First-principles data

When InGaAl2N4 (P-42m) (-2% uniaxial strain along [100]) is calculated with PBE, the lattice constant c is 4.628 Å, the density is 5.064 g/cm³, the mean distance to the nearest neighbour is 1.956 Å, the shortest distance from Ga to its first shell of neighbours is 1.990 Å, the longest distance from Ga to its first shell of neighbours is 1.990 Å and the mean transverse strain is 0.729 %. We ran PBEsol on ordered In0.5GaAl0.5O3 (R3, rhombohedral) (-3% uniaxial strain along [1-100]) and found that its lattice constant c is 13.75 Å, its density is 6.236 g/cm³, its mean distance to the nearest neighbour is 1.920 Å, its shortest distance from In to its first shell of neighbours is 2.066 Å, its longest distance from In to its first shell of neighbours is 2.278 Å and its mean transverse strain is 0.993 %. When hexagonal Pd2Ge (P-62m, hexagonal) (+4.5% biaxial strain in the (10-10) plane) is calculated with PBEsol, the lattice constant c is 3.597 Å, the density is 10.38 g/cm³, the mean distance to the nearest neighbour is 2.487 Å, the shortest distance from Ge to its first shell of neighbours is 2.430 Å, the longest distance from Ge to its first shell of neighbours is 2.927 Å and the strain normal to the (10-10) plane is -5.516 %. As measured, unstrained Pd2Ge (Fe2P type, P-62m) has a = 6.712, c = 3.408 Å and a density of 10.69 g/cm³ (X-ray density). When EuPd2Sn2 (P4/nmm) (+0.75% biaxial strain in the (100) plane) is calculated with PBEsol, the lattice constant c is 10.77 Å, the density is 9.042 g/cm³, the mean distance to the nearest neighbour is 2.791 Å, the shortest distance from Eu to its first shell of neighbours is 3.452 Å, the longest distance from Eu to its first shell of neighbours is 3.583 Å and the strain normal to the (100) plane is -0.941 %. Experimentally, unstrained EuPd2Sn2 (P4/nmm) has a = 4.624, c = 10.458 Å (single crystal, single-crystal X-ray diffraction). When Ti2CS2 (I4/mmm, tetragonal) (-1% biaxial strain in the (001) plane) is calculated with PBE+D3(BJ) (remark: doubtful), the lattice constant c is 10.23 Å. We ran PBE on ordered AgGa0.5Al0.5O2 (P-6m2, hexagonal) (+0.8% biaxial strain in the (10-10) plane) and found that its lattice constant c is 25.09 Å, its density is 6.475 g/cm³, its mean distance to the nearest neighbour is 2.019 Å, its shortest distance from Ag to its first shell of neighbours is 2.136 Å, its longest distance from Ag to its first shell of neighbours is 2.142 Å and its strain normal to the (10-10) plane is -0.469 %. When T2-phase sodium niobate (-1% biaxial strain in the (100) plane) is calculated with PBEsol, the lattice constant c is 3.914 Å, the density is 4.656 g/cm³, the mean distance to the nearest neighbour is 2.068 Å, the shortest distance from Nb to its first shell of neighbours is 1.957 Å, the longest distance from Nb to its first shell of neighbours is 1.978 Å and the strain normal to the (100) plane is 0.597 %. Experiment gives unstrained NaNbO3 (orthorhombic, Pbcm) a density of 4.55 g/cm³. Experiment gives unstrained NaNbO3 (phase II, tetragonal, P4/mbm) a = 5.564, c = 3.943 Å (873 K). When MoPd2NiGe2 (P-4m2, tetragonal) (-2.4% biaxial strain in the (100) plane) is calculated with r²SCAN, the lattice constant c is 6.606 Å, the density is 9.657 g/cm³ and the strain normal to the (100) plane is 3.985 %.